First-principles data

According to HSE06, ordered Ga0.5Al0.5Sb (No. 160) (remark: without LO-TO splitting) has a top zone-centre optical mode of 331 cm⁻¹.
According to PBEsol, Hg2GeSiBi4 (No. 82) (remark: without LO-TO splitting) has a top zone-centre optical mode of 276 cm⁻¹.
According to PBEsol, TlNaCdSnS4 (No. 82) (remark: without LO-TO splitting) has a top zone-centre optical mode of 344 cm⁻¹.
At the LDA level, AgNCO (No. 63) (+2% equibiaxial strain in (100)) (remark: doubtful: it relaxed to a cell whose proportions differ from the given one's by over 8%; without LO-TO splitting) shows a top zone-centre optical mode of 2177 cm⁻¹.
According to PET-OMAD-S (machine-learned potential), Zr3NbN4 (Pm-3m) (remark: without LO-TO splitting) has a top zone-centre optical mode of 502 cm⁻¹.
According to r2SCAN, Zr5Ru (Cmmm) (on the lattice of Nb5Ru) (remark: without LO-TO splitting) has a top zone-centre optical mode of 263 cm⁻¹.
According to PBEsol, SrB2C2 (I4/mcm) (remark: without LO-TO splitting) has a top zone-centre optical mode of 1261 cm⁻¹.
According to PBEsol, CaSn2Sb (P4/mmm) (-4.5% biaxial strain in the (001) plane, other dimensions held) (remark: without LO-TO splitting) has a top zone-centre optical mode of 221 cm⁻¹.
According to r2SCAN, TaV2N3 (No. 123) (remark: without LO-TO splitting) has a top zone-centre optical mode of 672 cm⁻¹.
At the HSE12s level, Y2FeZnC (No. 123) (uniaxial ε_[110] = +3.6%, ε⊥ = 0) (remark: without LO-TO splitting) shows a top zone-centre optical mode of 704 cm⁻¹.
At the PET-OMat-S (machine-learned potential) level, TaPd2 (Immm) (+2.4% biaxial strain in the (001) plane) (remark: without LO-TO splitting) shows a top zone-centre optical mode of 199 cm⁻¹.
As measured, La2O3 (P-3m1) has a highest zone-centre phonon of 408 cm⁻¹ (single crystal, Raman spectroscopy). According to PBEsol, La2O3 (Pnma) (remark: without LO-TO splitting) has a top zone-centre optical mode of 529 cm⁻¹.